Calculations on CoGa2O6 (Pnnm) (spins ferromagnetic) with HSEsol yield a highest spin magnetic moment among all atomic sites of 0.786 μB.
Calculations on V2MoO6 (P-31m) with r2SCAN meta-GGA (remark: doubtful) yield a highest spin magnetic moment among all atomic sites of 1.267 μB.
With r2SCAN+D3(BJ), we obtain for BaVI4 (P2/m) (ferromagnetic alignment) a highest spin magnetic moment among all atomic sites of 2.566 μB.
In experiments on Fe3Pt (Cu3Au type, Pm-3m), the ordered moment is 2.7 μB (for Fe, 4.2 K, atomically ordered). With HSE06 hybrid DFT, we obtain for Fe3Pt (Pm-3n) (uud state) a highest spin magnetic moment among all atomic sites of 3.325 μB.
With EV93, we obtain for K2BaMnV2O8 (P-3m1) ((11-20) plane strained biaxially by +2%, remaining dimensions unchanged) a highest spin magnetic moment among all atomic sites of 4.450 μB.
Calculations on LaNi2S4 (I41/a) (spins alternating (001) planes) with HSE06 hybrid DFT yield a highest spin magnetic moment among all atomic sites of 1.087 μB.
Experiment gives LaFeO3 (Pnma) an ordered moment of 4.65 μB (for Fe, 43 K, neutron powder diffraction). Calculations on LaFeO3 (R-3c) (ferromagnetic alignment) with HSE06 hybrid DFT yield a highest spin magnetic moment among all atomic sites of 3.986 μB.
With DFT (PBEsol), we obtain for HNiOCl (Cm) (spins 120° spiral) a highest spin magnetic moment among all atomic sites of 1.460 μB and a total energy relative to the ferromagnetically initialised calculation of -10.95 meV per Ni atom.
Calculations on C4H12Br4FeAs (F-43m) with HSE06+D3 yield a highest spin magnetic moment among all atomic sites of 3.949 μB.
With DFT (PBEsol), we obtain for MnFe2Al (I4/mmm) a highest spin magnetic moment among all atomic sites of 2.121 μB.
With PBEsol+SOC, we obtain for CoCuAl4O8 (F-43m) a highest spin magnetic moment among all atomic sites of 2.672 μB and a largest absolute orbital contribution to an atom's magnetic moment of 0.156 μB.
With vdW-DF2, we obtain for MoCo3B2 (P6/mmm) (lattice fixed to that of NbCo3B2) a highest spin magnetic moment among all atomic sites of 0.000 μB.
With PBEsol+SOC, we obtain for TiNi7 (P-6m2) a highest spin magnetic moment among all atomic sites of 0.280 μB and a largest absolute orbital contribution to an atom's magnetic moment of 0.028 μB.
As measured, unstrained MnO (rock-salt, Fm-3m) has an ordered moment of 4.7 μB (for Mn). With r2SCAN meta-GGA, we obtain for MnO (P63mc) (lattice fixed to that of CdO) a highest spin magnetic moment among all atomic sites of 4.557 μB.
Calculations on AuFeClBr3 (P1) with rev-vdW-DF2 yield a highest spin magnetic moment among all atomic sites of 3.599 μB.
Calculations on ordered TiBr2.5Cl0.5 (Amm2) (lattice fixed to that of Zr2Br5Cl) with r2SCAN meta-GGA yield a highest spin magnetic moment among all atomic sites of 0.874 μB.
Calculations on TaVS4 (C2/m) with HSE06+D3(BJ) yield a highest spin magnetic moment among all atomic sites of 1.437 μB.
Calculations on FeNiF6 (R-3) (lattice fixed to that of FePdF6) with DFT-LDA yield a highest spin magnetic moment among all atomic sites of 3.539 μB.
With DFT (PBEsol), we obtain for Rb3CrH6 (Fm-3m) (remark: doubtful) a highest spin magnetic moment among all atomic sites of 2.233 μB, a VRH Poisson's ratio of 0.252, a polycrystalline P-wave velocity of 3.615 km/s, a S-wave velocity of the polycrystalline material of 2.081 km/s and an elastic Debye temperature θ_D of 269.5 K.
Calculations on KYCoCl6 (P312) with BEEF-vdW yield a highest spin magnetic moment among all atomic sites of 2.533 μB.
With r2SCAN meta-GGA, we obtain for InMnVF6 (P312) a highest spin magnetic moment among all atomic sites of 4.595 μB.
Calculations on CdLa2MnO6 (R3) (R3 ordering, 43% unlike pairs) with HSE06 hybrid DFT yield a highest spin magnetic moment among all atomic sites of 2.778 μB and an energy difference ΔE with respect to the R-3 ordered configuration of 78.48 meV/atom.
Calculations on HoSI (Pmmn) with HSE06+D3(BJ) yield a highest spin magnetic moment among all atomic sites of 3.954 μB.
Calculations on MnLi2SiTe4 (I-42m) (lattice fixed to that of MgLi2SiTe4) with r2SCANh yield a highest spin magnetic moment among all atomic sites of 4.443 μB.